| crystal | space group | system | theory | remark | result | experiment |
|---|---|---|---|---|---|---|
| Fe4STe3 | #107 | P = 12 GPa | r2SCAN+rVV10 | - | net magnetic moment 1.1 μB per atom | - |
| Zn5C2Te | P-62m | -1% biaxial strain in the (0001) plane | PBE+D3 | - | volume 16 Å³ per atom | - |
| Pt2GaBi | Pmmn | - | rev-vdW-DF2 | - | volume 20 Å³ per atom | - |
| Zr-V-W-Mn compound Zr2VWMn4 | #166 | - | PBEsol | - | formation energy -0.1 eV per atom | - |
| germanium carbide | #156 | (0001) plane strained biaxially by -4.5% | GFN1-xTB (tight binding) | - | volume 12 Å³ per atom | - |
| WMoS3Se | P3m1 | +0.8% biaxial strain in the (0001) plane | LDA | - | calculated band gap 0.6 eV | - |
| BBa3O7P | #186 | [0001] axis strained uniaxially by -0.75% | PBE | - | volume 16 Å³ per atom | - |
| TiWN2 (titanium tungsten nitride) | #166 | P = 1.5 GPa | PBE | - | volume 10 Å³ per atom | - |
| orthorhombic potassium niobate | - | Amm2 starting geometry | MACE-MPA-0+D3(BJ) (machine-learned potential) | - | volume 13 Å³ per atom | volume 12.94 Å³/atom (diffraction) |
| Pb2TiSnO6 (lead titanium tin oxide) | #225 | [110] axis strained uniaxially by +1% | BLYP | - | calculated smallest direct gap 2.156 eV | - |
| BaYCu2O5 | P4/mmm | - | PET-OMAD-S (machine-learned potential) | - | volume 12 Å³ per atom | - |
| Co4GeSi3 | R3 | -0.75% biaxial strain in the (0001) plane | PBE | - | strain normal to the (0001) plane 0.599 % | - |
| GaAl2Sb3 (gallium aluminum antimonide) | #156 | - | r2SCAN+D3(BJ)-ATM | - | volume 29 Å³ per atom | - |
| Sr2CrN3 (strontium chromium nitride) | #2 | P = 12 GPa | PBEsol | doubtful | hole mass (harmonic mean over directions) 2.302 m_e | - |
| magnesium iodide | #166 | -2.4% biaxial strain in (0001), no Poisson relaxation | SevenNet-l3i5+D3(BJ) (machine-learned potential) | - | lowest optical phonon at the zone centre (negative if imaginary) 59.26 cm⁻¹ | - |
| NaLi2F3 | P2/m | +0.5% biaxial strain in the (010) plane | PBEsol | - | longest distance from Na to its first shell of neighbours 2.207 Å; strain normal to the (010) plane -0.323 % | - |
| cubic SrF2 | Fm-3m | - | r2SCAN+D3(BJ)-ATM | - | lowest optical phonon at the zone centre (negative if imaginary) 226.0 cm⁻¹; mean electronic relative permittivity 2.164 | electronic permittivity 2.08 (fluorite) |
| BaPbZr2O6 (barium lead zirconium oxide) | #25 | +3% biaxial strain in (100), no Poisson relaxation | HSE06 | - | calculated band gap 4.8 eV | - |
| Ir5B4 (iridium boride) | #194 | - | r2SCAN | - | density of states within about 0.4 eV of the Fermi level 0.370 states/eV per atom | - |
| NbNi2Zn | P4/mmm | - | rSCAN | - | density of states within about 0.2 eV of the Fermi level 0.531 states/eV per atom; mean Fermi velocity 4.333 10⁵ m/s | - |
| MgZnO2 (magnesium zinc oxide) | #156 | -1.5% strain along the [1-100] axis, no transverse cell relaxation | GW (G₀W₀@LDA) | - | calculated smallest direct gap 3.674 eV | MgZnO2 (alloy, P63mc): band gap 4.5 eV (film) |
| hexagonal lanthana | - | P = 9 GPa | vdW-DF-C09 | - | volume 15 Å³ per atom | La2O3 (Ia-3) at ambient pressure: volume 18.62 Å³/atom (diffraction) |
| wurtzite AlN | P63mc | +0.75% biaxial strain in the (0001) plane | PBE | without LO-TO splitting | highest zone-center phonon frequency 702 cm⁻¹ | AlN (F-43m): highest zone-centre phonon 646 cm⁻¹ (film, infrared spectroscopic ellipsometry) |
| Mg2CdZnS4 | Cm | - | MACE-MPA-0 (machine-learned potential) | - | shear modulus (Hill average) 20.02 GPa; Young's modulus (Hill average) 53.74 GPa | - |